[PBEsol] MoW4Ta2 (R-3m, no. 166): formation enthalpy = -0.12 eV per atom
[MACE-MPA-0 (machine-learned potential)] Al3RhHf2 (R-3m, no. 166) (remark: without LO-TO splitting): highest phonon wavenumber at q = 0 (without LO–TO splitting) = 384 cm-1
[evGW0@r2SCAN] ZnPdF6 (R-3, no. 148): calculated bandgap energy = 5.20 eV
[PBEsol] RhRbSe2 (R-3m, no. 166): elastic stiffness c13 = 36.29 GPa, elastic stiffness c33 = 71.99 GPa, elastic stiffness c44 = 30.65 GPa, ν (Hill average) = 0.274, speed of sound (longitudinal, polycrystalline) = 4.027 km/s, polycrystalline transverse sound velocity = 2.248 km/s
[MACE-MPA-0 (machine-learned potential)] GaGePb (R-3m, no. 166): elastic stiffness c44 = 14.07 GPa, ν (Hill average) = 0.399, speed of sound (longitudinal, polycrystalline) = 2.632 km/s, polycrystalline transverse sound velocity = 1.079 km/s, Debye characteristic temperature from elastic data = 118.3 K
[LAK] Ir2CoScB2 (Cccm, no. 66) (remark: doubtful: it includes the strain energy of another functional's geometry): formation enthalpy = -0.56 eV per atom
[SG4] In2AlTi6N3 (C2/m, no. 12): formation enthalpy = -1.17 eV per atom
[AM05] VReB2 (Amm2, no. 38): calculated bandgap energy = 0.00 eV
[PET-OMAD-S (machine-learned potential)] ScGe2TaO6 (Amm2, no. 38) (remark: without LO-TO splitting): highest phonon wavenumber at q = 0 (without LO–TO splitting) = 743 cm-1
[PET-MAD-S 1.6+D3(BJ) (machine-learned potential)] Sn5ZrN8 (R-3m, no. 166): bulk modulus = 190 GPa
[MACE-MPA-0 (machine-learned potential)] Mo2WNbTa2 (Cmmm, no. 65): formation enthalpy = -0.14 eV per atom
[r2SCAN] lithium aluminum disulfide (P-3m1, no. 164): lattice parameter along the a axis = 3.478 angstrom, lattice parameter c = 6.028 angstrom, mass per unit volume = 2.578 g/cm3, average nearest-neighbour interatomic distance = 2.466 angstrom
[LDA] InMgF6 (Fm-3m, no. 225): calculated bandgap energy = 0.00 eV
[SCAN0] HfMgN2 (R-3m, no. 166), 5 GPa: calculated bandgap energy = 3.20 eV
[PBEsol] CaY4Ba (P4/mmm, no. 123): elastic stiffness c33 = 38.60 GPa, elastic stiffness c44 = 17.74 GPa, ν (Hill average) = 0.281, speed of sound (longitudinal, polycrystalline) = 3.299 km/s, polycrystalline transverse sound velocity = 1.821 km/s, Debye characteristic temperature from elastic data = 184.3 K
[r2SCAN] orthorhombic SnAg3 (remark: doubtful: the k-mesh, or the interpolation on it, may be too coarse): lattice parameter along the a axis = 4.821 angstrom, b-axis length = 6.005 angstrom, lattice parameter c = 5.203 angstrom [expt.: a = 4.78, b = 5.968, c = 5.184 Å (diffraction, on the paper's own axes)]
[r2SCAN+D4] Ga2Au2Se3Te (R3m, no. 160) (remark: doubtful: it includes the strain energy of another functional's geometry): formation enthalpy = -0.11 eV per atom
[r2SCAN] SnThLi2Se4 (P2/m, no. 10), under biaxial strain of -3% in the (001) plane: lattice parameter along the a axis = 6.663 angstrom, b-axis length = 4.096 angstrom, lattice parameter c = 7.467 angstrom, mass per unit volume = 5.878 g/cm3, average nearest-neighbour interatomic distance = 2.850 angstrom, d_min(Li–first shell) = 2.815 angstrom
[PET-MAD-S 1.6 (machine-learned potential)] In4AlAs5 (Imm2): bulk modulus = 58 GPa
[mBEEF] Zn3MgO4 (P3m1, no. 156), uniaxial strain ε = +2.25% along [0001]: calculated bandgap energy = 1.85 eV [expt.: Zn3MgO4 (alloy, P63mc): band gap = 3.83 eV (film, optical absorption)]
[vdW-DF-C09] Al5AgNbTi (P4/mmm, no. 123), keeping the TiNbCuAl5 lattice: average DOS within approximately ±0.2 eV of the Fermi level = 0.742 states/eV per atom
[PET-OMat-S+D3(BJ) (machine-learned potential)] methane (I-43m, no. 217), 1.5 GPa (remark: without LO-TO splitting): highest phonon wavenumber at q = 0 (without LO–TO splitting) = 3108 cm-1
[SevenNet-l3i5 (machine-learned potential)] MgGe2S2Se (Immm, no. 71): formation enthalpy = -0.55 eV per atom
[LDA] AuLi4Cl3 (Pm-3m, no. 221): conduction-band effective mass = 0.44 m0